First-principles data

Calculations on a (110) film of ZrTiCu (about 9 Å thick, with Au for the outermost Cu) with v2-sregTM yield a magnetic moment per atom of 0.3 μB/atom. As measured, NbRh (P4/mmm) has a volume of 15.38 Å³/atom (diffraction). Calculations on NbRh (Pmma) with PET-MAD-S 1.6 (machine-learned potential) yield a cell volume per atom of 16 Å3/atom. With Stillinger-Weber (force field), we obtain for Cd5S4Te (I-4m2) a cell volume per atom of 26 Å3/atom. With r²SCAN, we obtain for ordered Hf0.25Ti0.75Zn2 (P3m1) a N(E) within ~0.4 eV of E_F of 0.435 states/eV per atom, a spin polarization around the Fermi energy of -5.98 % and a maximum local spin moment of 1.427 μB.